DFT results

formula; space group; case; functional; volume [Å³/atom]; expt.
BN; No. 194; -; GFN1-xTB (tight binding); 9.2; volume = 9.04 Å³/atom (diffraction)
CoNi3Al4; No. 166; (0001)-plane biaxial strain: +3%; CHGNet 0.3.0 (machine-learned potential); 12.3; -
VMn6Sn6; No. 191; -; DFT (PBE); 17.3; -
Hf2ZrNbO8; No. 25; (001)-plane biaxial strain: -1.5%; SevenNet-l3i5 (machine-learned potential); 11.2; -